First-principles data

Task: estimate the r2SCAN+U result for Ni2InSbO6 in R3.
Answer: volume per atom 11.1 A^3/atom

Task: estimate the r2SCAN+rVV10 result for LiPb2Br5 in Pbam.
Answer: volume per atom 28.2 A^3/atom

Q: What does r2SCAN meta-GGA give for CsHg3As2 in P-3m1, trigonal?
A: The volume per atom is 31.8 A^3/atom.

Q: What does r2SCAN meta-GGA give for zircon-type yttrium phosphate?
A: The volume per atom is 12.0 A^3/atom.
When YPO4 (I41/amd) is measured, the volume is 11.90 Å³/atom (diffraction).

Q: What does r2SCAN meta-GGA give for YbYIr4 in F-43m?
A: The volume per atom is 17.7 A^3/atom.

Task: estimate the r2SCAN meta-GGA result for MoP in I41md.
Answer: volume per atom 14.4 A^3/atom
Measurements on MoP (P-6m2) find a volume of 14.35 Å³/atom (diffraction).

Task: estimate the r2SCAN meta-GGA result for RbSO2F (rubidium fluorosulfite) in P21/m, monoclinic.
Answer: volume per atom 19.2 A^3/atom
In the lab, it shows a volume of 19.16 Å³/atom (diffraction).

Task: estimate the r2SCAN+rVV10 result for Rb3BN2 in C2/c.
Answer: volume per atom 21.0 A^3/atom

Task: estimate the r2SCAN+rVV10 result for RbGe3TaO9 in P-6c2, hexagonal.
Answer: volume per atom 15.6 A^3/atom
Measurements on it find a volume of 15.51 Å³/atom (diffraction).

Q: What does r2SCAN meta-GGA give for MgIr5Zn2B2 in P4/mbm, tetragonal?
A: The volume per atom is 12.9 A^3/atom.

Q: What does HSE06 hybrid DFT give for YAuO2 in P63/mmc, hexagonal?
A: The volume per atom is 16.5 A^3/atom.

Task: estimate the r2SCAN meta-GGA result for Ca3Lu2Sn3O12 in Ia-3d, cubic.
Answer: volume per atom 14.3 A^3/atom